Calculated properties

With hybrid DFT (HSE06), we obtain for AlCdSbS (I212121) a calculated band gap Eg of 1.45 eV. Calculations on ThTb3N4 (Cmmm) with DFT (r2SCAN) (remark: 4f levels left out) yield a calculated band gap Eg of 0.00 eV. With DFT (r2SCAN), we obtain for PdMoZr2 (P4/mmm) a calculated band gap Eg of 0.00 eV. Experiment gives Cd0.2Zn0.8Se (alloy, zincblende, F-43m) a band gap of 2.37 eV (film, 300 K, spectroscopic ellipsometry). With hybrid DFT (HSE06), we obtain for CdZn4Se5 (I-4m2) a calculated band gap Eg of 2.17 eV. With DFT (r2SCAN), we obtain for Al3PtLu3Ge2 (P-62m) a calculated band gap Eg of 0.00 eV. With G0W0 with spin-orbit coupling, we obtain for CaCd7Zn8Se8S8 (P1) a calculated band gap Eg of 1.91 eV. With DFT (r2SCAN), we obtain for aluminum tantalate (I41md) a calculated band gap Eg of 3.22 eV. Calculations on Cu2GeTe2Se (Imm2) with hybrid DFT (HSE06) yield a calculated band gap Eg of 0.00 eV. With hybrid DFT (HSE06), we obtain for CaB2O4 (Pbcn) a calculated band gap Eg of 7.13 eV. Calculations on SnZn2GeP4 (I-4) with HSE06 with spin-orbit coupling yield a calculated band gap Eg of 1.85 eV. With revTPSS, we obtain for ThAg2Cd (Fm-3m) a calculated band gap Eg of 0.00 eV. Calculations on V3ScO9 (P21/m) with hybrid DFT (HSE06) yield a calculated band gap Eg of 4.15 eV. As measured, LaVO4 (P21/c) has a band gap of 3.5 eV (monoclinic monazite, powder). Calculations on monoclinic lanthanum vanadate with hybrid DFT (HSE06) yield a calculated band gap Eg of 5.15 eV. With hybrid DFT (HSE06), we obtain for Nb7PtLi24O32 (R3m) a calculated band gap Eg of 1.33 eV. With r2SCANh, we obtain for In26PbN27 (F-43m) a calculated band gap Eg of 0.00 eV. Calculations on Sn2CuCoZr2 (P3m1) with DFT (r2SCAN) yield a calculated band gap Eg of 0.00 eV. With hybrid DFT (HSE06), we obtain for pyroxene CoSrGe2O6 a calculated band gap Eg of 3.51 eV. Calculations on VPbKO4 (Pnma) with DD-r2SCANH with spin-orbit coupling yield a calculated band gap Eg of 5.27 eV. Calculations on Ti3Y2O9 (Pnma) with DFT (r2SCAN) yield a calculated band gap Eg of 2.75 eV. Calculations on gadolinium tantalate (P2/c) with r2SCAN+rVV10 yield a calculated band gap Eg of 4.47 eV. In experiments on TeO3 (R-3c), the band gap is 3.1 eV (reanalysis of a published diffuse reflectance spectrum). Calculations on tellurium trioxide (R-3c) with r2SCAN+rVV10 yield a calculated band gap Eg of 2.05 eV. With hybrid DFT (HSE06), we obtain for MnSr6O8 (Fm-3m) a calculated band gap Eg of 3.39 eV. Calculations on cesium pentafluorotellurate(IV) (Pnma) with hybrid DFT (HSE06) yield a calculated band gap Eg of 6.36 eV. With hybrid DFT (HSE06), we obtain for aluminum arsenite (R-3) a calculated band gap Eg of 5.11 eV. With hybrid DFT (HSE06), we obtain for InNaTe2 (Ibam) a calculated band gap Eg of 1.58 eV. With hybrid DFT (HSE06), we obtain for potassium dimolybdate (P-1) a calculated band gap Eg of 4.87 eV. With r2SCAN+U, we obtain for GeV2O6 (P-1) a calculated band gap Eg of 0.45 eV. With DFT (r2SCAN), we obtain for Al5Ni2Ho (Immm) (remark: 4f levels left out) a calculated band gap Eg of 0.00 eV. With DD-RSH-CAM with spin-orbit coupling, we obtain for AlHg2CuS4 (I-4) a calculated band gap Eg of 1.77 eV. Calculations on sodium zinc orthosilicate (Pc) with hybrid DFT (HSE06) yield a calculated band gap Eg of 5.16 eV. As measured, AgGa0.5In0.5Se2 (alloy, I-42d) has a band gap of 1.4 eV (optical transmission edge). With DFT (r2SCAN), we obtain for Ag2InGaSe4 (I-4) a calculated band gap Eg of 0.60 eV. With hybrid DFT (HSE06), we obtain for Ba3Zr2O7 (I4/mmm) a calculated band gap Eg of 4.71 eV.